{"formula": "HfTaSi2", "sg": "Pmmm", "xc": "DFT (PBEsol)", "formation enthalpy [eV per atom]": -0.40}
{"formula": "KO3Cl phase II", "sg": "R3m", "xc": "DFT (PBEsol)", "formation enthalpy [eV per atom]": -0.85, "experimental value": "KO3Cl (P21/m): formation enthalpy = -397.7 kJ/mol, or -0.8244 eV/atom (298.15 K, National Bureau of Standards evaluation of thermochemical measurements)"}
{"formula": "NbMo3N4", "sg": "P2/m", "xc": "PET-OMat-S (machine-learned potential)", "formation enthalpy [eV per atom]": -0.60}
{"formula": "SnSi6C7", "sg": "R3m", "xc": "PBEsol+D3", "remark": "doubtful: it includes the strain energy of another functional's geometry", "formation enthalpy [eV per atom]": -0.02}
{"formula": "Re6SiGeC2", "sg": "P4/mmm", "xc": "PET-OMat-S (machine-learned potential)", "formation enthalpy [eV per atom]": 0.50}
{"formula": "NbInBi", "sg": "Cc", "xc": "DFT (PBE)", "formation enthalpy [eV per atom]": 0.04}
{"formula": "ordered Ti0.5Hf0.5Se2", "sg": "Imma", "xc": "SCAN", "remark": "doubtful: it includes the strain energy of another functional's geometry", "formation enthalpy [eV per atom]": -1.35}
{"formula": "Au3PS3", "sg": "R3c", "xc": "PET-OMat-S (machine-learned potential)", "formation enthalpy [eV per atom]": -0.07}
{"formula": "CeGa2", "sg": "P6/mmm", "xc": "DFT (PBEsol)", "formation enthalpy [eV per atom]": -0.57, "experimental value": "formation enthalpy = -213.3 kJ/mol (high-temperature direct synthesis calorimetry)"}
{"formula": "CoPdNi2", "sg": "I4/mmm", "xc": "SevenNet-0 (machine-learned potential)", "formation enthalpy [eV per atom]": 0.09}
{"formula": "Ga2SbBr", "sg": "R-3m", "xc": "DFT (PBE)", "remark": "doubtful: it includes the strain energy of another functional's geometry", "formation enthalpy [eV per atom]": -0.16}
{"formula": "A15 Ta3Au", "sg": "Pm-3n", "xc": "PET-OMat-S (machine-learned potential)", "formation enthalpy [eV per atom]": -0.06}
{"formula": "Sn3STe2", "sg": "I4/mmm", "xc": "DFT (PBEsol)", "formation enthalpy [eV per atom]": -0.29}
{"formula": "CuSn8Sb", "sg": "C222", "xc": "MACE-MPA-0 (machine-learned potential)", "formation enthalpy [eV per atom]": 0.06}
{"formula": "Sr3CaF8", "sg": "Pm-3m", "xc": "DFT (PBEsol)", "remark": "doubtful: it includes the strain energy of another functional's geometry", "formation enthalpy [eV per atom]": -3.95}
{"formula": "LiAg2", "sg": "P-3m1", "xc": "DFT (PBEsol)", "formation enthalpy [eV per atom]": -0.11}